Q: What does DFT-r2SCAN give for a neutral N vacancy (site 4 of 5) in tantalum niobium vanadium nitride (Ta₂NbV₂N₅) in P3m1, no. 156 (40-atom cell) (remark: doubtful)?
A: The density of states within about 0.4 eV of the Fermi energy is 0.201 states/eV per atom, the spin polarization around the Fermi energy is 29.07 %, the total spin magnetic moment of the cell is 0.988 μ_B and the maximum atom-resolved spin moment is 0.675 μ_B.

Task: estimate the r2SCAN+rVV10 result for a neutral C vacancy (next to 1 Si and 3 Ti) in TiSi₂NbC₄ in P3m1, no. 156 (32-atom cell).
Answer: density of states within about 0.4 eV of the Fermi energy 0.267 states/eV per atom

Q: What does BLYP+D3 give for a neutral Cd antisite on the Zn site in Cd₃ZnSe₂Te₂ in Pmm2, no. 25 (32-atom cell, from the pure elements) (remark: doubtful: it includes the strain energy of another functional's geometry)?
A: The E_form is -0.04 eV.

Q: What does DFT-r2SCAN give for Pb₂SeS in P4/nmm, no. 129?
A: The unit cell dimension a is 4.308 Å and the c-axis lattice parameter is 12.13 Å.

Task: estimate the vdW-DF2 result for potassium lithium fluoride (KLi₂F₃) in I4/mmm, no. 139.
Answer: CBM effective mass 0.62 m₀

Q: What does DFT-r2SCAN give for Mg₆LaIn₂ intermetallic in P4/mmm, no. 123?
A: The density of states within about 0.4 eV of the Fermi energy is 0.373 states/eV per atom.

Task: estimate the MACE-MPA-0 (machine-learned potential) result for the (11-20) surface of Sc4ZnC2Bi in P-6m2 (5.0 Å film).
Answer: surface energy γ 1.28 J/m^2

Q: What does DFT-HSE06 give for the (11-20) surface of ZnAlSbTe in R3m (6.5 Å film)?
A: The ⟨dNN⟩ is 2.625 Å, the extent of the slab's atomic coordinates along the surface normal is 4.898 Å and the shortest interatomic distance d_min is 2.604 Å.

Q: What does r2SCAN-L give for Cs₂Mg₂Zn₆As₅P in Fmm2, no. 42?
A: The CBM effective mass is 0.23 m₀.

Task: estimate the DFT-r2SCAN result for a neutral Cs self-interstitial in cesium gold bromide (Cs₄AuBr₃) in Cmmm, no. 65 (32-atom cell).
Answer: total spin magnetic moment of the cell 1 μ_B and maximum atom-resolved spin moment 0.048 μ_B

Task: estimate the DFT-r2SCAN result for the (110) surface of Co2PtNi2 in I4/mmm (7.3 Å film).
Answer: net magnetic moment μ 1.14 μB per atom

Q: What does DFT-PBEsol give for a neutral Co vacancy in Ru₂CoNiAl₄ intermetallic in P4/mmm, no. 123 (32-atom cell, from the pure elements)?
A: The E_form is 2.09 eV.

Task: estimate the HSE06+D3(BJ) result for Ga₈Te₃SeS₄ in P1, no. 1.
Answer: computed maximum gap around the Fermi energy 1.708 eV and computed HOMO-LUMO gap 1.708 eV

Task: estimate the r2SCAN+SOC result for the (010) surface of dicopper tin trisulfide in Imm2, no. 44 (17.1 Å film).
Answer: E_vac − E_VBM 4.85 eV
In the lab, Cu2SnS3 (Cc) shows an ionisation energy of 5.18 eV (powder, photoemission yield spectroscopy).

Q: What does DFT-r2SCAN give for Zr6FeSi2 in P31m?
A: The unit cell dimension a is 7.543 Å and the c-axis lattice parameter is 3.503 Å.

Q: What does DFT-r2SCAN give for the (100) surface of titanium platinum oxide (TiPtO₄) in I4₁md, no. 109 (9.7 Å film)?
A: The computed E_gap is 0.00 eV.